Simulation summary

| Compound | Space group | Case | Theory | Remark | Result | expt. |
|---|---|---|---|---|---|---|
| Ca4PSbO | I4mm | - | SevenNet-0+D3(BJ) (machine-learned potential) | - | mean atomic volume 23.2 Å³ per atom | - |
| HgPt2Fe | P4/mmm | (110) surface, 6.1 Å film | DFT-r2SCAN | - | N(E) within ~0.2 eV of E_F 0.606 states/eV per atom; degree of spin polarisation around E_F -58.95 % | - |
| ordered Ge0.5Si0.5O2 | Cmmm | neutral oxygen vacancy (next to 2 Ge and 1 Si), under -1.5% of biaxial strain in the (001) plane ({001} on the underlying tetragonal axes), 24-atom cell | PBE0@PBE | - | calculated widest gap in the density of states around E_F 3.955 eV; calculated E_gap (HOMO-LUMO) 3.955 eV | - |
| Si3H | - | 2D sheet | HSE06@PBE | - | calculated widest gap in the density of states around E_F 1.470 eV; calculated E_gap (HOMO-LUMO) 1.470 eV | - |
| Bi2Sb4Se6Te3 | C2/m | - | PBE+D3(BJ) | - | average interlayer spacing 9.588 Å | - |
| ordered GeS0.5Se0.5 | P21/m | 2D sheet, 1 layer | DFT (LDA) | - | electron affinity (EA) 3.65 eV | - |
| Ti2WHfO8 | Cmm2 | neutral oxygen vacancy (site 3 of 4), 24-atom cell, from the pure elements | DFT-PBEsol | - | defect formation energy 5.70 eV | - |
| Pa3Sb4 | I-43d | - | DFT-r2SCAN | - | N(E) within ~0.4 eV of E_F 2.265 states/eV per atom | - |
| BiSbTe3 | - | neutral Bi-on-Te antisite (next to 1 Bi and 2 Sb) in a sheet, 20-atom cell | DFT-PBEsol | doubtful | E_vac − E_F 5.15 eV | - |
| ordered W0.75Mo0.25Se2 | P-6m2 | arsenic substituting for selenium (site 1 of 4), 1 in 24 | PBE0 | - | calculated widest gap in the density of states around E_F 0.917 eV; calculated E_gap (HOMO-LUMO) 0.000 eV | - |
| spinel Ga2ZnO4 | - | - | DFT-PBEsol | - | formation enthalpy -1.89 eV/atom | - |
| IrTe2 | C2/m | (100) surface, 10.1 Å film | DFT-r2SCAN | - | E_vac − E_F 4.88 eV | IrTe2 (P-3m1): work function = 5.3 eV (single crystal, (001) face, 298 K, photoemission secondary-electron edge) |
| ordered In0.5Ga0.5Bi | P-4m2 | (001) surface, 9.6 Å film | DFT-PBEsol | - | E_vac − E_F 4.43 eV | - |
| orthorhombic SnS | Pnma | (010) surface, 8.0 Å film | LAK | - | electron affinity (EA) 3.81 eV | SnS (Pnma): electron affinity = 3.65 eV (single crystal, 300 K, XPS and IPES) |
| D03 GaFe3 | - | (110) surface, 8.0 Å film | DFT-PBEsol | - | N(E) within ~0.2 eV of E_F 0.941 states/eV per atom; degree of spin polarisation around E_F -40.48 %; largest local spin magnetic moment μ_spin 2.458 μB | - |
| SnCu2S3 | Cc | (010) surface, 5.7 Å film | PBE+D3(BJ) | doubtful | E_vac − E_F 4.92 eV | - |
| ZrGeO4 | Cmmm | (100) surface, 6.5 Å film | DFT-PBE | - | calculated VBM–CBM gap 1.66 eV | - |
| Pt6RhIr | P-6m2 | neutral interstitial oxygen atom, 24-atom cell, from the pure elements | MACE-MPA-0 (machine-learned potential) | - | defect formation energy 1.12 eV | - |
| ZnO | P42/mnm | (100) surface, 5.5 Å film | HSE06@PBE | - | E_vac − E_VBM 6.96 eV | ZnO (P63mc): ionisation energy = 7.92 eV |
| CuAl | P4/mmm | - | DFT-PBE | - | N(E) within ~0.4 eV of E_F 0.292 states/eV per atom | - |
| Hf4C3N | Pm-3m | neutral hafnium vacancy (next to 4 C and 2 N), 32-atom cell, from the pure elements | DFT-PBE | - | defect formation energy 6.58 eV | - |
| LaBC | I4mm | (100) surface, 6.0 Å film | r²SCAN+SOC | - | N(E) within ~0.2 eV of E_F 0.333 states/eV per atom | - |
| Mg2SnGeO6 | R3 | B substituting for Sn, 1 in 4 | LAK | doubtful: it includes the strain energy of another functional's geometry | substitution energy 3.75 eV | - |
| BiSbSeTe2 | R3m | 2D sheet, 1 layer | HSE06@PBE | - | calculated VBM–CBM gap 1.12 eV | - |